{"formula": "Cl₅NbRb₂Se", "sg": "I4mm, #107", "case": "external pressure of 2 GPa", "xc": "HSE06 hybrid DFT", "calculated band gap [eV]": 2.43}
{"formula": "C₂N₂Nb₃V", "sg": "P4/mmm, #123", "xc": "PET-OMat-S (machine-learned potential)", "formation energy [eV per atom]": -0.70}
{"formula": "Pb3Mg2S3Se2", "sg": "R3m", "xc": "HSE06 hybrid DFT", "density [g/cm³]": 6.385, "mean distance to the nearest neighbour [Å]": 2.814, "lattice constant a [Å]": 4.052, "lattice constant c [Å]": 50.73, "mean distance from the Mg site to its 6 nearest neighbours [Å]": 2.742}
{"formula": "chalcopyrite CdGeP2", "sg": "I-42d", "case": "+0.5% biaxial strain in the (001) plane", "xc": "HSE06 hybrid DFT", "strain normal to the (001) plane [%]": -0.571}
{"formula": "Br₆IrLiRb₂", "sg": "P-3m1, #164", "case": "ε_biax = -2.4% in the (11-20) plane", "xc": "r2SCAN meta-GGA", "lowest optical phonon at the zone centre (negative if imaginary) [cm⁻¹]": 25.05, "mean electronic relative permittivity": 3.394, "long-wavelength refractive index (mean over directions)": 1.842}
{"formula": "Na5CuO4", "sg": "C2/m", "xc": "r2SCAN-L", "electron effective mass [electron masses]": 1.55}
{"formula": "Pb₃S₃Se₂Sn₂", "sg": "R3m, #160", "xc": "GGA-PBEsol", "elastic constant C44 [GPa]": 50.68, "Poisson's ratio (Hill average)": 0.264, "longitudinal speed of sound in a polycrystal [km/s]": 3.755, "transverse speed of sound in a polycrystal [km/s]": 2.126, "elastic Debye temperature [K]": 237.9}
{"formula": "Ge₂SSe₃Sn₂", "sg": "Pm, #6", "case": "ε_biax = +2% in the (001) plane", "xc": "r2SCAN+rVV10", "lattice constant a [Å]": 4.628, "lattice constant b [Å]": 3.995, "lattice constant c [Å]": 11.03, "density [g/cm³]": 5.305, "mean distance to the nearest neighbour [Å]": 2.607, "shortest distance from Sn to its first shell of neighbours [Å]": 2.619}
{"formula": "Al₂INaS₃", "sg": "Cm, #8", "case": "ε_biax = -0.75% in the (001) plane", "xc": "MACE-MPA-0 (machine-learned potential)", "energy relative to the unstrained cell [meV/atom]": 0.599, "mean in-plane stress, positive in tension [GPa]": -0.484}
{"formula": "Zr2N2Se", "sg": "P63/mmc", "case": "+1% biaxial strain in the (0001) plane", "xc": "HISS", "calculated band gap [eV]": 1.57}
{"formula": "BeMg3Te3S", "sg": "Cm", "xc": "GGA-PBEsol", "formation energy [eV per atom]": -0.82}
{"formula": "CsCdTlF4", "sg": "I4mm", "xc": "HSE06 hybrid DFT", "remark": "without LO-TO splitting", "highest zone-center phonon [cm⁻¹]": 373}
{"formula": "Li₂O₄PTl", "sg": "I-42m, #121", "xc": "DFT-LDA", "remark": "doubtful: it includes the strain energy of another functional's geometry", "formation energy [eV per atom]": -2.28}
{"formula": "ZnSe", "sg": "P63/mmc", "xc": "DFT-LDA", "volume [Å³ per atom]": 17.9, "experiment": "ZnSe (F-43m): volume = 22.55 Å³/atom (diffraction)"}
{"formula": "AgAuCl₆", "sg": "R-3, #148", "case": "ε_biax = -1% in the (0001) plane", "xc": "r2SCAN+D3(BJ)-ATM", "energy relative to the unstrained cell [meV/atom]": 0.432, "mean in-plane stress, positive in tension [GPa]": -0.307}
{"formula": "VTi2SiC4", "sg": "P3m1", "case": "-1.5% uniaxial strain along [11-20]", "xc": "HSE06 hybrid DFT", "density of states within about 0.2 eV of the Fermi level [states/eV per atom]": 0.200, "energy relative to the unstrained cell [meV/atom]": 2.245, "uniaxial stress, positive in tension [GPa]": -4.101}
{"formula": "Ca₂HN₂", "sg": "C2/c, #15", "xc": "HSE06 hybrid DFT", "remark": "doubtful: the k-mesh, or the interpolation on it, may be too coarse", "density of states within about 0.2 eV of the Fermi level [states/eV per atom]": 0.171}
{"formula": "Cd₅S₂Te₃", "sg": "Imm2, #44", "xc": "GGA-PBEsol", "bulk modulus [GPa]": 47}
{"formula": "MgPb₅SSe₅", "sg": "P2/m, #10", "case": "+4.5% (001) biaxial strain, out-of-plane dimension fixed", "xc": "HSE06 hybrid DFT", "mean distance to the nearest neighbour [Å]": 2.933, "shortest distance from S to its first shell of neighbours [Å]": 2.869, "longest distance from S to its first shell of neighbours [Å]": 3.164}
{"formula": "Cd₄OSe₃", "sg": "P-43m, #215", "xc": "AK13", "electron effective mass [electron masses]": 0.17}
{"formula": "AlAuTa", "sg": "P4/nmm, #129", "xc": "optB86b-vdW", "volume [Å³ per atom]": 17.1}
{"formula": "rock-salt ZnO", "sg": "Fm-3m", "case": "+0.75% uniaxial strain along [001]", "xc": "QSGW", "remark": "doubtful: the differences between the cells may be largely numerical noise or rounding", "calculated band gap [eV]": 3.71, "experiment": "unstrained ZnO (phase not stated): band gap = 3.37 eV (direct, bulk, approximate)"}
{"formula": "CdMgS₂", "sg": "I-42d, #122", "xc": "GGA-PBEsol", "volume [Å³ per atom]": 23.6}
{"formula": "Ba₂In₃Mg", "sg": "Cm, #8", "case": "external pressure of 1 GPa", "xc": "GGA-PBEsol", "remark": "without LO-TO splitting", "highest zone-center phonon [cm⁻¹]": 224}